Computed values

With HSE06 hybrid DFT, we obtain for SnSSe (R3m) a computed widest gap in the density of states around EF of 1.414 eV and a computed E_gap (HOMO-LUMO) of 1.414 eV. Experimentally, SnSSe (alloy, P-3m1) has a band gap of 1.59 eV (nanostructure, diffuse reflectance).
Calculations on a sulfur dopant on an oxygen site (site 4 of 4) in Ti3GeO8 (P2) (1 in every 32 substituted) with r2SCAN meta-GGA yield a computed widest gap in the density of states around EF of 1.942 eV and a computed E_gap (HOMO-LUMO) of 1.942 eV.
Calculations on Sr2CaO3 (P-3m1) with DSH yield a computed widest gap in the density of states around EF of 6.534 eV and a computed E_gap (HOMO-LUMO) of 6.534 eV.
Calculations on In2Al4P3As3 (P3m1) with HISS yield a computed widest gap in the density of states around EF of 1.954 eV and a computed E_gap (HOMO-LUMO) of 1.954 eV.
With DD-RSH-CAM, we obtain for a neutral arsenic antisite on the aluminum site (next to 1 As and 3 P) in GaAl6P4As3 (Imm2) (calculated in a cell of 28 atoms) a computed widest gap in the density of states around EF of 0.591 eV and a computed E_gap (HOMO-LUMO) of 0.591 eV.
With M06-SX, we obtain for a mercury dopant on a zinc site in zinc telluride (P6_422) (doped with 8.33% mercury) a computed widest gap in the density of states around EF of 1.162 eV and a computed E_gap (HOMO-LUMO) of 1.162 eV. Experimentally, undoped ZnTe (zinc blende, F-43m) has a band gap of 2.25 eV.
With LDA+U, we obtain for a neutral oxygen monovacancy (site 5 of 6) in Rb3VCO8 (Cm) (calculated in a cell of 26 atoms) a computed widest gap in the density of states around EF of 2.550 eV and a computed E_gap (HOMO-LUMO) of 2.550 eV.
With HSE06 hybrid DFT, we obtain for a selenium dopant on an oxygen site (site 6 of 6) in Ca2LaNbO6 (Pc) (1 in every 24 substituted) a computed widest gap in the density of states around EF of 4.259 eV and a computed E_gap (HOMO-LUMO) of 4.259 eV.
Calculations on an arsenic dopant on a nitrogen site in LiBeN (P2_1/c) (1 in every 16 substituted) with HSE06 hybrid DFT yield a computed widest gap in the density of states around EF of 3.292 eV and a computed E_gap (HOMO-LUMO) of 3.292 eV.
Calculations on a bromine dopant on a chlorine site (4-fold site) in ordered Rb0.5Li0.5Cl (P4/nmm) (doped with 6.25% bromine) with HISS yield a computed widest gap in the density of states around EF of 6.516 eV and a computed E_gap (HOMO-LUMO) of 6.516 eV.
Calculations on a gallium dopant on a bismuth site in monoclinic Ba2BiTaO6 (1 in every 4 substituted) with HSE06 hybrid DFT yield a computed widest gap in the density of states around EF of 4.190 eV and a computed E_gap (HOMO-LUMO) of 4.190 eV. When Ba2BiTaO6 (R-3) is measured, the band gap is 3.2 eV (film, 40 nm, optical absorption).
With HSE06 hybrid DFT, we obtain for a phosphorus dopant on a selenium site (2-fold site) in Na2ZnGe2Se6 (Fmmm) (1 in every 24 substituted) a computed widest gap in the density of states around EF of 1.175 eV, a computed E_gap (HOMO-LUMO) of 1.175 eV, a total magnetization of the cell of 1 μB and a maximum site-projected spin moment of 0.467 μB. Experimentally, undoped Na2ZnGe2Se6 (tetragonal) has a band gap of 2.36 eV.
With HSE06 hybrid DFT, we obtain for a neutral N vacancy in Ca3GeN3 (R-3) (28-atom cell) a computed widest gap in the density of states around EF of 0.654 eV, a computed E_gap (HOMO-LUMO) of 0.654 eV, a total magnetization of the cell of 1 μB and a maximum site-projected spin moment of 0.027 μB.
With HISS, we obtain for a sheet of InSb2S4F a computed widest gap in the density of states around EF of 2.879 eV and a computed E_gap (HOMO-LUMO) of 2.879 eV.
With SCAN+rVV10, we obtain for LaHfNO2 (I2_12_12_1) a computed widest gap in the density of states around EF of 2.837 eV and a computed E_gap (HOMO-LUMO) of 2.837 eV. In experiments on LaHfNO2 (Pnma), the band gap is 3.35 eV.
Calculations on a tin dopant on a ruthenium site in Ba2LaRuO6 (R-3) (1 in every 4 substituted) with r²SCANh (remark: not the ground state) yield a computed widest gap in the density of states around EF of 1.629 eV, a computed E_gap (HOMO-LUMO) of 0.000 eV, a total magnetization of the cell of 8 μB and a maximum site-projected spin moment of 1.695 μB.